With r2SCAN+U, we obtain for orthorhombic BaLaCoO4 [P2_12_12_1, no. 19] a maximum integrated spin magnetization within an atomic sphere of 2.78 μ_B, an average spin splitting in the highest 1 eV of occupied states of 0.016 eV, a mean spin-splitting energy over the first 1 eV of the unoccupied bands of 0.007 eV and a relative energy of the lowest-lying non-altermagnetic spin structure (lowest altermagnet taken as zero) of 0.0 meV per magnetic atom. With r2SCAN meta-GGA, we obtain for ZrCoRhZn [F-43m] a maximum integrated spin magnetization within an atomic sphere of 1.17 μ_B. Calculations on monoclinic SrCrP2O7 [P2_1/c, no. 14] with r2SCAN+U yield a maximum integrated spin magnetization within an atomic sphere of 3.08 μ_B and a relative energy of the lowest-lying non-altermagnetic spin structure (lowest altermagnet taken as zero) of -3.6 meV per magnetic atom. Calculations on cubic NbFeCoAl [F-43m, no. 216] with r2SCAN meta-GGA yield a maximum integrated spin magnetization within an atomic sphere of 1.55 μ_B. With r2SCAN meta-GGA, we obtain for tetragonal V4Pt5Zn [P4/mmm, no. 123] a maximum integrated spin magnetization within an atomic sphere of 1.18 μ_B. Experiment gives MnAlGe (Cu2Sb type, P4/nmm) an ordered moment of 1.7 μB (for Mn, M(I) site). With r2SCAN meta-GGA, we obtain for MnAlGe [Amm2] a maximum integrated spin magnetization within an atomic sphere of 2.51 μ_B and a relative energy of the lowest-lying non-altermagnetic spin structure (lowest altermagnet taken as zero) of -327 meV per magnetic atom. With r2SCAN+U, we obtain for monoclinic BiCo3O8 [C2/m, no. 12] a maximum integrated spin magnetization within an atomic sphere of 1.04 μ_B and a relative energy of the lowest-lying non-altermagnetic spin structure (lowest altermagnet taken as zero) of -3.7 meV per magnetic atom. With r2SCAN meta-GGA, we obtain for Ni6Cu5Al [Immm] a maximum integrated spin magnetization within an atomic sphere of 0.13 μ_B. With r2SCAN meta-GGA, we obtain for tetragonal LaCo2Ge2 [P4/nmm, no. 129] a maximum integrated spin magnetization within an atomic sphere of 1.53 μ_B. With r2SCAN+U+rVV10, we obtain for cubic Cs2HgMnCl6 [Fm-3m, no. 225] a maximum integrated spin magnetization within an atomic sphere of 4.44 μ_B. When FeGe (P6/mmm) is measured, the ordered moment is 1.67 μB (hexagonal, for Fe, 4.2 K). Calculations on hexagonal FeGe with r2SCAN meta-GGA yield a maximum integrated spin magnetization within an atomic sphere of 2.34 μ_B. With r2SCAN+U+rVV10, we obtain for FeSb(PO4)2 [P21/m] a maximum integrated spin magnetization within an atomic sphere of 3.93 μ_B. Calculations on VCrPt14 [P4/mmm] with r2SCAN meta-GGA yield a maximum integrated spin magnetization within an atomic sphere of 2.97 μ_B. With r2SCAN+rVV10, we obtain for UBr4F [I4/m] a maximum integrated spin magnetization within an atomic sphere of 1.05 μ_B. Calculations on cubic Gd3AlC [Pm-3m, no. 221] with r2SCAN meta-GGA yield a maximum integrated spin magnetization within an atomic sphere of 7.00 μ_B. Calculations on LiEuPd2As2 [P-3m1] with r2SCAN meta-GGA yield a maximum integrated spin magnetization within an atomic sphere of 6.72 μ_B. With r2SCAN meta-GGA, we obtain for tetragonal Cr2Pd9Ag [P4/mmm, no. 123] a maximum integrated spin magnetization within an atomic sphere of 3.36 μ_B. In experiments on Ba2MnSi2O7 (P-421m), the ordered moment is 4.1 μB (powder, for Mn, neutron diffraction at 0.53 TN). Calculations on melilite-type Ba2MnSi2O7 with r2SCAN+U yield a maximum integrated spin magnetization within an atomic sphere of 4.08 μ_B, an average spin splitting in the highest 1 eV of occupied states of 0.000 eV, a mean spin-splitting energy over the first 1 eV of the unoccupied bands of 0.00 eV and a relative energy of the lowest-lying non-altermagnetic spin structure (lowest altermagnet taken as zero) of 0.1 meV per magnetic atom. Calculations on monoclinic C8H10MnN4O6 [P2_1/c, no. 14] with r2SCAN+rVV10 yield a maximum integrated spin magnetization within an atomic sphere of 4.24 μ_B, an average spin splitting in the highest 1 eV of occupied states of 0.003 eV, a mean spin-splitting energy over the first 1 eV of the unoccupied bands of 0.011 eV and a relative energy of the lowest-lying non-altermagnetic spin structure (lowest altermagnet taken as zero) of -0.1 meV per magnetic atom. With r2SCAN meta-GGA, we obtain for monoclinic Ti8ZnBi2 [C2/m, no. 12] a maximum integrated spin magnetization within an atomic sphere of 0.94 μ_B. Calculations on VFe2AlB4 [Pmmm] with r2SCAN meta-GGA yield a maximum integrated spin magnetization within an atomic sphere of 1.53 μ_B. With r2SCAN+U+rVV10, we obtain for Tl2WCl6 [I4/mmm] a maximum integrated spin magnetization within an atomic sphere of 1.24 μ_B. Calculations on monoclinic Cs2Bi2NpS6 [C2/m, no. 12] with r2SCAN+rVV10 yield a maximum integrated spin magnetization within an atomic sphere of 2.94 μ_B. Calculations on cubic GdH2 [Fm-3m, no. 225] with r2SCAN meta-GGA yield a maximum integrated spin magnetization within an atomic sphere of 6.93 μ_B.